DFT results

Task: estimate the HSE result for TeO3 (R-3c).
Answer: theoretical band gap 3.01 eV
As measured, it has a band gap of 3.25 eV (VF3-type rhombohedral (phase I, beta-TeO3), powder).

Task: estimate the r2SCAN+rVV10 result for MgZn2BeTe4 (I-42m).
Answer: net magnetic moment 0.00 μB/atom

Task: estimate the r²SCAN result for K2W4O13 (P-3).
Answer: bulk modulus 93 GPa

Task: estimate the the study of adsorption in HSE06 (starting from r2SCAN's structures) result for the (110) surface of LiSi2P3 (Cmc2_1) (slab: large).
Answer: adsorption energy of H by HSE06 0.01 eV

Q: What does r²SCAN give for Ba3Sr3Be2O8 (C2)?
A: The net magnetic moment is 0.00 μB/atom.

Task: estimate the r²SCAN result for Cs4Ta7Se14 (Pm).
Answer: net magnetic moment 0.00 μB/atom

Q: What does G0W0@r2SCAN give for Na2BiTaO6 (P21/c)?
A: The theoretical band gap by G0W0 is 3.06 eV.

Q: What does r²SCAN give for RaSnO3 (P63/mmc)?
A: The density is 8.33 g/cm³, the energy above competing phases is 32 meV/atom and the cohesive energy is 4.98 eV/atom.

Q: What does r²SCAN give for Ba13W10O39 (R-3m) (remark: the magnetic order is undecided)?
A: The largest atomic moment is 0.37 μB, the magnetisation is 0.00 T, the size of the spin polarisation at Fermi level is 0.00 % and the lead of parallel spins over the best other order is -3 meV per magnetic atom.

Task: estimate the PBE0 result for V_O^{0} in Li2BeO2 (I-42d).
Answer: change of the net moment by a vacancy 0.00 μB

Q: What does r²SCAN give for the (001) surface of ZrRuTe4 (P2_1/m) (slab: large)?
A: The adsorption energy of H by r2SCAN is 0.25 eV, the adsorption energy of OOH by r2SCAN is 4.05 eV and the adsorption energy of H less that of OOH by r2SCAN is -3.80 eV.

Q: What does r2SCAN+U give for the (100) surface of MnAlTi5TaO16 (Cmm2) (on: anion)?
A: The adsorption energy of H on an anion is -2.93 eV.

Task: estimate the HSE result for BaPtO3 (P6_3/mmc).
Answer: theoretical band gap 3.48 eV

Task: estimate the r²SCAN result for YAgF4 (Cm).
Answer: depth of the self-trapped hole's level 3.20 eV and hole self-trapping energy 1.47 eV

Task: estimate the the study of doping limits (r2SCAN+rVV10, against HSE06's band edges) result for Cd4TeS7 (R3).
Answer: p-type doping limit above the valence-band top 0.00 eV and n-type doping limit below the conduction-band bottom 1.19 eV

Q: What does DD-r2SCANH with spin-orbit coupling give for Ag2BeSnS4 (I-4)?
A: The excess of the least direct gap over the band gap by DD-r2SCANH is 0.00 eV.

Q: What does GGA-PBEsol give for Sr2YS3 (I4/mmm)?
A: The formation energy is -2.12 eV/atom.

Task: estimate the r2SCAN+U result for Ba4Mo3O10 (I4/mmm).
Answer: energy of a vacancy of O in a face 4.97 eV

Task: estimate the HSE result for BeGa19Nb4PO40 (P1).
Answer: theoretical band gap 1.84 eV

Q: What does HSE give for Pr2TcO5 (I4/m) (remark: 4f levels left out)?
A: The theoretical least direct gap is 1.97 eV and the theoretical band gap with spin-orbit coupling is 1.89 eV.

Task: estimate the r2SCAN+rVV10 result for Si2B7C2P7 (P3m1).
Answer: net magnetic moment 0.00 μB/atom

Task: estimate the HSE result for Rb2CdO2 (P-62m).
Answer: theoretical band gap 0.40 eV

Q: What does HSE give for La2BN3 (P2_1/c)?
A: The theoretical least direct gap is 2.18 eV and the theoretical band gap with spin-orbit coupling is 2.17 eV.

Task: estimate the HSE result for Ga7BN8 (Pmm2) (no spin).
Answer: volume 10.6 Å³/atom